DFT results

Task: estimate the r2SCAN+D3(BJ)-ATM result for C5H6N4O (No. 4).
Answer: volume 9 Å³ per atom
In experiments on C5H6N4O (P21), the volume is 9.37 Å³/atom (295 K, diffraction).

Task: estimate the PBEsol result for silver phosphide (Ag3P11) (No. 8) (-4.5% equibiaxial strain in (001)).
Answer: mean electron effective mass 0.41 electron masses